{"compound": "PtTiS₂Se₂", "space_group": "Pm", "method": "HSEsol", "calculated lowest direct band-gap energy E_dir [eV]": 1.039}
{"compound": "NiSeO₃F", "space_group": "P2₁/c", "method": "PBE+U", "lattice constant a [Å]": 4.869, "length of lattice vector b [Å]": 5.328, "c-axis lattice parameter [Å]": 12.61, "∠(a, c) of the conventional cell [°]": 108.8}
{"compound": "Ni₃Pt₅", "space_group": "Cmm2", "system": "(100)-plane biaxial strain: -1%", "method": "DFT-LDA", "net spin moment [μB/atom]": 0.37}
{"compound": "zirconium oxysulfide (ZrOS)", "space_group": "P4̄m2", "measured": "ZrOS (P213): volume = 15.40 Å³/atom (diffraction)", "method": "DFT (PBEsol)", "volume [Å3/atom]": 18.9}
{"compound": "InGa2N2Sb", "space_group": "P3m1", "method": "PBE+D3", "calculated band-gap energy [eV]": 0.00}
{"compound": "TiNbI8", "space_group": "C2", "method": "PBE+D3(BJ)", "average Nb-site bond length (6 nearest neighbors) [Å]": 2.791}
{"compound": "Sn₈Pb₂Se₅Te₅", "space_group": "Cm", "system": "-2.4% (001) biaxial strain, out-of-plane dimension fixed", "method": "DFT-LDA", "energy relative to the unstrained structure [meV atom⁻¹]": 12.17, "mean in-plane stress (negative in compression) [GPa]": -3.057}
{"compound": "hcp Fe", "space_group": "P63/mmc", "method": "EAM (force field)", "remark": "without LO-TO splitting", "ω_max(Γ) [cm⁻¹]": 251}
{"compound": "IrVSi₂", "space_group": "Pmc2₁", "system": "(001)-plane biaxial strain: -3%", "method": "LDA+SOC", "DOS within ~0.2 eV of EF [states/eV per atom]": 0.594}
{"compound": "Hf₂BiKO₆", "space_group": "Pmm2", "system": "uniaxial [100] strain of +1.5%", "method": "DFT (PBEsol)", "remark": "doubtful", "conduction-band effective mass [m0]": 1.35}
{"compound": "silicon tetrafluoride (SiF₄)", "system": "free-standing 2D crystal", "method": "r2SCAN+SOC", "remark": "without LO-TO splitting", "ω_max(Γ) [cm⁻¹]": 1118}
{"compound": "cubic perovskite lanthanum aluminate", "method": "r2SCAN meta-GGA", "remark": "doubtful", "hole eff. mass (directional harmonic avg.) [m0]": 0.915}
{"compound": "Ga₄Te₂SeS", "system": "free-standing 2D crystal, uniaxially strained by +1% along a shortest lattice vector", "method": "GLLB-SC", "calculated band-gap energy [eV]": 2.54}
{"compound": "Ti₂W", "space_group": "I4/mmm", "system": "(001)-plane biaxial strain: -0.75%", "method": "DFT (PBEsol)", "lattice constant a [Å]": 3.167, "c-axis lattice parameter [Å]": 9.528, "density [g/cm³]": 9.713, "nearest-neighbor distance averaged over all atoms [Å]": 2.681, "minimum first-shell distance around W [Å]": 2.681, "distance from W to its farthest first-shell neighbor [Å]": 2.681}
{"compound": "SnFe₃Si", "space_group": "R3m", "system": "(0001)-plane biaxial strain: +1%", "method": "DFT (PBE)", "strain component in the direction normal to (0001) [%]": -0.529}
{"compound": "Mo3ReS8", "space_group": "P-6m2", "method": "rev-vdW-DF2", "DOS within ~0.4 eV of EF [states/eV per atom]": 0.251}
{"compound": "CdSn3S4", "space_group": "R-3m", "system": "+3% uniaxial strain along [0001]", "method": "PET-MAD-S 1.6 (machine-learned potential)", "volume [Å3/atom]": 23.7}
{"compound": "Cd2Mg3Se2Te3", "space_group": "Cm", "method": "B3LYP", "calculated band-gap energy [eV]": 2.54}
{"compound": "ordered InAs₀.₅Sb₀.₅", "space_group": "P3m1", "system": "at a pressure of 4.5 GPa", "method": "AM05", "remark": "without LO-TO splitting", "ω_max(Γ) [cm⁻¹]": 223}
{"compound": "zinc-blende boron phosphide", "space_group": "F4̄3m", "measured": "melting point = 2530 °C, or 2803 K", "method": "r2SCAN meta-GGA", "temperature of fusion (T_fus) [K]": 2501}
{"compound": "In₂Co₃S₂", "space_group": "R3̄m", "system": "+2.25% shear deformation between [0001] and [112̄0]", "method": "RPBE", "DOS within ~0.2 eV of EF [states/eV per atom]": 0.697}
{"compound": "AlY₂N₃", "space_group": "P3̄m1", "system": "at a pressure of 10 GPa", "method": "PET-OMat-S (machine-learned potential)", "bulk elastic modulus [GPa]": 207}
{"compound": "Sr2HfPbO6", "space_group": "Fm-3m", "system": "on the lattice of Sr2HfFeO6", "method": "DFT-LDA", "nearest-neighbor distance averaged over all atoms [Å]": 2.077, "average Pb-site bond length (6 nearest neighbors) [Å]": 1.960}
{"compound": "ordered WS₀.₂₅Se₁.₇₅", "space_group": "P3m1", "method": "GFN1-xTB (tight binding)", "hole eff. mass (directional harmonic avg.) [m0]": 0.884}